GdCrGe3 in P63/mmc
functional: PBE+U
magnetic moment: 1.14 μB per atom

Zn5SSe4 in R3m, no. 160, +0.5% (0001) biaxial strain
functional: PBE+D3(BJ)
computed band gap: 1.40 eV
experiment: ZnS0.2Se0.8 (P63mc): band gap 2.84 eV (nanostructure, UV-vis absorption edge)